First-principles data

| Crystal | Space group | Case | Theory | Remark | Magnetic moment [μB per atom] | experimental value |
|---|---|---|---|---|---|---|
| CoMnLi2As2 | #115 | (001) surface, 12.4 Å thick | PBEsol | doubtful | 0.2 | - |
| Cu3Ni2Co | #47 | (110) surface, 4.1 Å thick | PBEsol | - | 0.5 | - |
| NdKTe2 | #166 | (11-20) surface, 4.6 Å thick | r²SCAN+D4 | - | 0.8 | - |
| FeB | Pnma | - | PBE | - | 0.6 | saturation moment per atom = 0.549 μB (powder, magnetometry) |
| cobalt metal | - | slab cut parallel to the (0001) plane, thickness ~12 Å, Ir replacing the outermost Co atoms | PW91 | - | 1.1 | - |
| bcc elemental iron | - | (001) surface, 9.9 Å thick | PBE | - | 2.5 | - |
| GaCoAgO3 | #31 | - | r²SCAN+rVV10 | - | 0.5 | - |
| IrCo | #123 | - | optB88-vdW | - | 0.5 | - |